DFT results

With r²SCAN, we obtain for Mn2Ni3Bi4 (P42/m) an average surface energy of the equilibrium crystal shape of 0.38 J m-2, a Wulff area fraction of the main facet family of 76 %, a flatness of the equilibrium crystal shape of 1, an elongation of the equilibrium morphology of 2.77, a sphericity of the Wulff shape of 0.77 and a formation energy of a 5 nm nanoparticle of 0.092 eV per atom. With r²SCANh, we obtain for HgTi15O32 (C2/m) (no spin) a computed band-gap energy of 1.42 eV. With r²SCAN+U, we obtain for TiGe2V2O10 (#136) a bulk elastic modulus of 254 GPa. Calculations on CaLa2Cu2Be4 (#65) with r²SCAN yield a ρ_calc of 4.57 g cm⁻³, a formation energy with respect to competing phases of 254 meV atom⁻¹, a cohesive energy of 3.54 eV per atom and a N(E_F) of 0.70 per eV per atom. Calculations on LiAlGe2Se4 (P21/c) with r²SCAN+D4 yield a formation energy from the elements of -0.68 eV per atom. With r²SCAN+rVV10, we obtain for ZrI2 (#194) a cell volume per atom of 30.8 Å^3/atom. When ZrI2 (P21/m) is measured, the volume is 31.61 Å³/atom (diffraction). Calculations on Y2HgMn4Te4O24 (#11) with r²SCAN+U yield a cell volume per atom of 12.6 Å^3/atom. With r²SCAN+rVV10, we obtain for In2Al4As6H (#5) a magnetization M of 0.00 μ_B/atom. With HSE06, we obtain for La3IrO6 (R-3) a cell volume per atom of 15.4 Å^3/atom. With r²SCAN, we obtain for Zr2ON2 (#164) a cell volume per atom of 12.1 Å^3/atom. With r²SCAN, we obtain for the LiCoSi2O6 (1 1 0) surface (#15) (ISPIN = 1) a γ_surf of 1.25 J m-2. Calculations on the Y2MgZrO6 (1 1 -2) surface (#14) (against: GaAs) with band alignment (HSE06, as a correction to r²SCAN) (remark: about 0.5 eV more on a face of like energy) yield a HSE06 CBO vs. GaAs of 2.39 eV. Calculations on the LiSc2(SH)S3 (1 1 -1) surface (#6) with r²SCAN yield a γ_surf of 0.46 J m-2. Calculations on LiLaPd6B (P42/mmc) with r²SCAN yield a magnetization M of 0.00 μ_B/atom. With the study of doping limits (r²SCAN, against HSE06's band edges), we obtain for SrAu2O4 (#88) a p-type dopability limit above the valence band edge of -0.89 eV and an E_CBM − E_pin for n-type doping of -0.15 eV. With r²SCAN, we obtain for ZrPd2 (#139) a magnetization M of 0.00 μ_B/atom.